MN15 run on hexagonal boron nitride, +2.4% biaxial strain parallel to (0001) finished: calculated smallest direct gap = 7.364 eV; vs measured: BN (hexagonal layered, P63/mmc): smallest direct gap = 6.36 eV (film, 300 K, photocurrent excitation spectroscopy)
LDA (VWN) run on Ba4P2IBr in P2/m finished: calculated smallest direct gap = 1.141 eV
DFT-HSE06 run on SrCa3S4 in P4/mmm, -0.75% uniaxial strain along [110] finished: calculated smallest direct gap = 3.404 eV, energy relative to the unstrained cell = 0.526 meV/atom, uniaxial stress, positive in tension = -0.935 GPa
r²SCAN0 run on Ba3Mg2As4 in C2/m, at 6 GPa finished: calculated smallest direct gap = 0.466 eV
TASK run on Ga5AlP3As3 in P3m1, No. 156 finished: calculated smallest direct gap = 1.943 eV
AM05 run on HfSnO4 in Cmmm, -0.75% biaxial strain in the (100) plane finished: calculated smallest direct gap = 2.431 eV
HSEsol run on half-Heusler LiCdAs in F-43m, No. 216 finished: calculated smallest direct gap = 0.683 eV
PBE0 run on CsKRb2Mg4P4 in I4mm, No. 107, +2% (100) biaxial strain, out-of-plane dimension fixed finished: calculated smallest direct gap = 2.735 eV
DFT-PBEsol run on Na4BaSb2 in R-3m, on the lattice of Na4BaAs2 finished: calculated smallest direct gap = 1.182 eV
DFT-HSE06 run on CdHgZn2Te4 in Amm2 finished: calculated smallest direct gap = 1.212 eV
DFT-HSE06 run on Be3Zn3S5Se in P3m1, No. 156, -2% biaxial strain parallel to (0001) finished: calculated smallest direct gap = 3.155 eV
DFT-HSE06 run on Mg2GaBiO6 in R3, No. 146, -1.5% biaxial strain parallel to (10-10) finished: calculated smallest direct gap = 3.082 eV, energy relative to the unstrained cell = 4.965 meV/atom, mean in-plane stress, positive in tension = -4.748 GPa
rev-vdW-DF2 run on Sr4As2ClBr in P2/m, No. 10, +2% biaxial strain parallel to (100) finished: calculated smallest direct gap = 1.160 eV
DFT-HSE06 run on MgZnTe2 in I-42d, No. 122, -1% biaxial strain parallel to (110) finished: calculated smallest direct gap = 2.712 eV, energy relative to the unstrained cell = 1.431 meV/atom, mean in-plane stress, positive in tension = -0.732 GPa
HSE06+D3(BJ) run on titanium disulfide in R3m, No. 160, lattice fixed to that of TiSe2 finished: calculated smallest direct gap = 1.609 eV
DFT-HSE06 run on zinc-blende GaN in F-43m, +1.2% biaxial strain in the (110) plane finished: calculated smallest direct gap = 2.832 eV; vs measured: unstrained GaN (zincblende, F-43m): band gap = 3.3 eV (0 K, direct)